DFT results

crystal & space group & case & functional & volume [Å³/atom] & experiment \\
\hline
Mg2BiCl & R3m & - & PBE & 27.8 & - \\
ZrTa$_3$Si$_4$ & Pmm2 & - & PBEsol & 16.1 & - \\
rock-salt niobium carbide & - & +0.8% (001) biaxial strain & PBE & 11.4 & unstrained NbC (Fm-3m): volume 11.16 Å³/atom (diffraction) \\
ordered Hf$_{0.5}$Ti$_{0.5}$NbC$_2$ & C2/m & -1% (100) biaxial strain & MACE-MPA-0 (machine-learned potential) & 11.3 & - \\
wurtzite-stannite copper cadmium germanium sulfide & - & - & r²SCAN & 19.8 & volume 19.85 Å³/atom (diffraction) \\
TaWMo$_2$N$_4$ & P3m1 & uniaxially strained by -1% along [0001] & PBEsol & 10.0 & - \\
LaGdO$_2$S & P3m1 & uniaxially strained by +3% along [11-20] & MACE-MPA-0 (machine-learned potential) & 18.9 & - \\
Pb$_6$S$_3$SeTe$_2$ & C2/m & - & PBE & 30.2 & - \\
V$_3$BiSb & R-3m & +1% (0001) biaxial strain & r²SCAN & 18.5 & - \\
LiMg$_7$ & P-6m2 & +0.5% (0001) biaxial strain & AM05 & 22.3 & - \\
Cd$_2$HfO$_4$ & Pbam & - & r²SCAN & 12.9 & - \\
Mg2SSe & P-4m2 & - & r²SCAN & 24.3 & - \\
Sc$_2$InN$_3$ & P-3m1 & +3% (0001) biaxial strain & CHGNet 0.3.0 (machine-learned potential) & 12.3 & - \\
HfTaTiSi$_6$ & P2 & - & PBEsol & 14.7 & - \\
ordered Sn$_{0.25}$Ge$_{0.75}$ & P3m1 & +0.8% (0001) biaxial strain & GFN1-xTB (tight binding) & 26.4 & - \\
SnWO5 & Pmn21 & - & LDA & 13.9 & - \\